Simulation summary

DFT (r2SCAN) predicts that a sheet of C has a work function Φ of 4.26 eV. DFT (PBE) gives the (100) surface of orthorhombic PdSe2 (Pbca) (9.5 Å film) a work function Φ of 4.86 eV. Measurements on PdSe2 (puckered pentagonal layered, Pbca) find a work function of 4.88 eV (film, 20 layers, Kelvin probe force microscopy). DFT (PBE) gives a sheet of SbNbN2Cl2 (R3m) (2 layers) (remark: doubtful) a work function Φ of 6.29 eV. DFT (r2SCAN) gives Th2Al (101) (I4/mcm, tetragonal) (6.7 Å thin film) a work function Φ of 3.14 eV. DFT (r2SCAN) gives a 2D slab of Ta2PdS6 (C2/m, monoclinic) (1-layer) a work function Φ of 5.57 eV. DFT (PBEsol) predicts that the (010) surface of SrPb (Cmcm) (12.2 Å film) has a work function Φ of 2.34 eV. DFT (LDA) predicts that a (111) film of Fe3Ga (about 8 Å thick, with Mn for the outermost Fe) has a work function Φ of 4.54 eV. DFT (r2SCAN) gives a (110)-oriented film of actinium (≈10-Å-thick layer) a work function Φ of 2.73 eV.